## ordered In$_{0.5}$Ga$_{1.5}$O$_{3}$ (Cm)
DFT-HSE06 results
calculated min. direct gap: 3.614 eV
experiment: In0.5Ga1.5O3 (alloy, monoclinic beta-Ga2O3 type (dominant), C2/m): band gap 4.55 eV (film)

## Cs2Pt3S2Se2 (Fmm2), -2% biaxial strain in the (001) plane
HSE06@PBE results
calculated min. direct gap: 2.467 eV